Calculated properties

formula & space group & system & theory & mean atomic volume [Å³/atom] & measured \\
\hline
Y2CuGa & Fm-3m & - & DFT (PBEsol) & 21 & - \\
Sc3AuGa3Si2 & P-62m & - & r2SCAN-L & 17 & - \\
silicon-III & - & -3% biaxial strain parallel to (001) & GAM & 17 & unstrained Si (Ia-3): volume 18.26 Å³/atom (diffraction) \\
ordered Sr₀.₅Ca₀.₅Te & No. 160 & - & DFT (PBEsol) & 34 & - \\
In₂Ga₄PAs₅ & No. 25 & - & SevenNet-l3i5+D3(BJ) (machine-learned potential) & 24 & - \\
Co2NiSn4 & R-3m & - & DFT (r2SCAN) & 18 & - \\
BaCu₂Sb₂ & No. 129 & - & AM05 & 23 & - \\
ordered Sr₀.₅Ca₀.₅Cd & No. 225 & - & optPBE-vdW & 31 & - \\